First-principles data

PBEsol+U gives MgVO<sub>3</sub> (Cmcm, #63) (under uniaxial strain of -1% in the [001] direction) a total magnetic moment per atom of 0.20 μ_B/atom. TASK predicts that MgPbCdZnTe<sub>4</sub> (P2/m, #10) has a harmonic mean of the directional hole effective masses of 0.287 m_e. PET-OMat-S+D3(BJ) (machine-learned potential) predicts that MgHgZnSSe<sub>2</sub> (Cc, #9) has a compression modulus of 55 GPa. DFT-PBEsol predicts that Sc2InAlN4 (Cmmm) has a theoretical bandgap energy of 0.85 eV. DFT (LDA) predicts that Ca<sub>2</sub>IrNi (R3m, #160) has a total magnetic moment per atom of 0.00 μ_B/atom. DFT-PBEsol gives AlB2-type TiB2 (P6/mmm) (-1.5% uniaxial strain along [11-20]) (remark: without LO-TO splitting) an ω<sub>max</sub>(Γ) of 946 1/cm. hybrid DFT (HSE06) predicts that Pt<sub>2</sub>CuIn (I4/mmm, #139) (remark: doubtful: it includes the strain energy of another functional's geometry) has an E<sub>f</sub> of -0.54 eV per atom. optB88-vdW gives YZrPb (P4/nmm, #129) a N(E) within ~0.4 eV of E<sub>F</sub> of 0.836 states/eV per atom. optB88-vdW predicts that TaNbWZn (I4/mmm, #139) (remark: doubtful: it includes the strain energy of another functional's geometry) has an excess enthalpy over a mechanical mixture of P4/mmm Nb<sub>2</sub>WZn and P4/mmm Ta<sub>2</sub>WZn of 0.663 meV per atom. hybrid DFT (HSE06) predicts that Cd3Zn5S6Se2 (P3m1) has an E<sub>f</sub> of -0.82 eV per atom. hybrid DFT (HSE06) predicts that NiWO4 (P2/c) (remark: not the ground state) has a theoretical bandgap energy of 3.61 eV. When it is measured, the band gap is 3.0 eV (monoclinic wolframite, powder, 300 K, optical absorption). PET-OMat-S+D3(BJ) (machine-learned potential) gives Sb4O2S2TeSe (Cm) (-1% uniaxial strain along [010]) a V/N of 22.8 Å^3/atom.